Simulation summary

PbZnNCl (No. 156) ((0001) biaxial strain, ε∥ = +3%, ε⊥ = 0) was studied in TASK, where its mean electron effective mass equals 0.45 electron masses.
A 2D sheet of ordered W0.5Mo0.5Te2 (biaxial strain ε∥ = +2.4%) was studied in PBE, where its mean electron effective mass equals 0.38 electron masses.
Within PBEsol, K6ZnS4 (No. 186) ([11-20] axis strained uniaxially by +0.75%) is found to have a mean electron effective mass of 0.35 electron masses.
SnCd3Br8 (No. 187) was studied in GLLB-SC (remark: doubtful), where its mean electron effective mass equals 0.50 electron masses.
ScInN2 (P3m1) was studied in PBEsol, where its mean electron effective mass equals 0.20 electron masses.
Within r2SCAN, Mg4ZnCdO6 (No. 6) ((001) biaxial strain, ε∥ = +1%, ε⊥ = 0) is found to have a mean electron effective mass of 0.31 electron masses.
ordered Mg0.5Hg0.5Se0.25Te0.75 (No. 8) was studied in PBE (remark: doubtful: the gap is so narrow that the bands may be inverted), where its mean electron effective mass equals 0.04 electron masses.
In3V3N8 (Pm) (+3.6% biaxial strain in the (001) plane, other dimensions held) was studied in LDA, where its mean electron effective mass equals 1.62 electron masses.
Within LDA, lithium bismuthate (No. 167) (at the lattice parameters of LiNbO3) is found to have a mean electron effective mass of 0.55 electron masses.
ordered Hf0.5Zr0.5GeO4 (No. 82) ((001) biaxial strain, ε∥ = +1.6%, ε⊥ = 0) was studied in revTPSS, where its mean electron effective mass equals 0.76 electron masses.
Within PW91, Zn3InGaO6 (No. 160) is found to have a mean electron effective mass of 0.17 electron masses. Experiment gives Zn3InGaO6 (R-3m) an electron mass of 0.2 m_e (Seebeck coefficient against carrier density).
Within PBEsol, body-centered tetragonal zinc oxide (ε_biax = +3% in the (001) plane) is found to have a mean electron effective mass of 0.14 electron masses. In experiments on unstrained ZnO (P63mc), the electron mass is 0.26 m_e.
lead bromide (No. 136) (ε_biax = -0.5% in the (001) plane) was studied in PBEsol (remark: doubtful), where its mean electron effective mass equals 0.47 electron masses.
Within GLLB-SC, GaAl3AsSb3 (Cm) (+2% biaxial strain in the (100) plane, other dimensions held) is found to have a mean electron effective mass of 0.07 electron masses.
Within LDA, GaAlO3 (No. 31) (ε_biax = +0.5% in the (001) plane) is found to have a mean electron effective mass of 0.39 electron masses.
A sheet of AgInI2 (+0.8% uniaxial strain along a shortest lattice vector) was studied in PBE (remark: doubtful: the k-points may have missed a band edge, or a crossing of bands), where its mean electron effective mass equals 0.60 electron masses.
Within PBEsol, Ga2AlBP4 (No. 8) is found to have a mean electron effective mass of 0.41 electron masses.
Within PBEsol+D3, BaCO3 (Pnma) is found to have a mean electron effective mass of 0.55 electron masses.
Within PBEsol, ordered Mg0.25Cd0.375Zn0.375O (No. 156) (ε_biax = +2.4% in the (11-20) plane) (remark: doubtful: the gap is so narrow that the bands may be inverted) is found to have a mean electron effective mass of 0.11 electron masses.
InB7N8 (No. 35) (P = 4 GPa) was studied in LDA (remark: doubtful: the k-points may have missed a band edge, or a crossing of bands), where its mean electron effective mass equals 0.85 electron masses.
NaMg4LaSb4 (P2/m) was studied in r2SCAN, where its mean electron effective mass equals 0.36 electron masses.
Within PBEsol, PbTi2SiO8 (No. 156) is found to have a mean electron effective mass of 0.77 electron masses.
ordered Mg0.5Cd0.5S (No. 166) was studied in TASK, where its mean electron effective mass equals 0.35 electron masses.
Ga5AlN6 (No. 146) was studied in PBEsol, where its mean electron effective mass equals 0.20 electron masses.